| compound | space group | case | measured | method | remark | result |
|---|---|---|---|---|---|---|
| MgPbO3 | R3c | Cu substituting for Mg, 1 in 8 | - | HSE06 | doubtful: the moment doesn't fit the electron count, so bands are partly filled on this k-mesh | calculated max. energy gap near E<sub>F</sub> 1.716 eV; calculated E<sub>LUMO</sub> − E<sub>HOMO</sub> 0.000 eV; total spin moment m<sub>s</sub> of the cell 1.25 Bohr magnetons; largest atomic spin magnetic moment 0.842 Bohr magnetons |
| ZrSnSe<sub>4</sub> | P2/m, monoclinic | nanosheet, 1 layer | - | r²SCAN | doubtful: it includes the strain energy of another functional's geometry | ΔH<sub>f</sub> -0.92 eV/atom |
| PtPdSi(100) surface | I-4m2, tetragonal | 10.1 Å film | - | PET-OMAD-S (machine-learned potential) | doubtful | surface energy per unit area 1.54 J/m2 |
| RuIrGeSi(110) surface | P4mm, tetragonal | 6.2 Å film | - | AM05 | - | work function 4.86 eV |
| NiCuAl(11-20) surface | P3m1, trigonal | 5.3 Å film | - | PBE | - | work function 4.09 eV |
| KTaO<sub>3</sub> | R-3, rhombohedral | - | KTaO3 (perovskite, Pm-3m): formation enthalpy -1408 kJ/mol (powder, calorimetry) | PW91 | - | ΔH<sub>f</sub> -2.69 eV/atom |
| MgCuP(100) surface | Pnma, orthorhombic | 12.9 Å film | - | PBEsol | - | surface energy per unit area 1.04 J/m2 |
| BaZrTe6 | Amm2 | - | - | PBE+D3(BJ) | - | ΔH<sub>f</sub> -0.71 eV/atom |
| GaAl<sub>4</sub> | C2/m, monoclinic | - | - | PBEsol | - | unit-cell edge length a 9.501 angstrom; cell length b 2.859 angstrom; length of lattice vector c 6.996 angstrom; theoretical density 3.580 g/cm3; ⟨d<sub>NN</sub>⟩ 2.835 angstrom; β (conventional cell) 119.9 deg |
| Li<sub>2</sub>PtF<sub>6</sub>(001) surface | P4<sub>2</sub>/mnm, tetragonal | 9.2 Å film | - | LDA | - | surface energy per unit area 0.59 J/m2 |
| wurtzite GaAs | P63mc | (10-10) surface, 10.6 Å film | GaAs (cubic, F-43m): electron affinity 4.07 eV | PBE | - | electron affinity (EA) 4.06 eV |
| LaYTa2O8 | C2 | neutral Ta vacancy (site 2 of 2), 24-atom cell | - | PBEsol | - | average outward breathing displacement of the defect's nearest neighbours -0.506 angstrom; maximum atomic displacement in the host lattice 1.840 angstrom |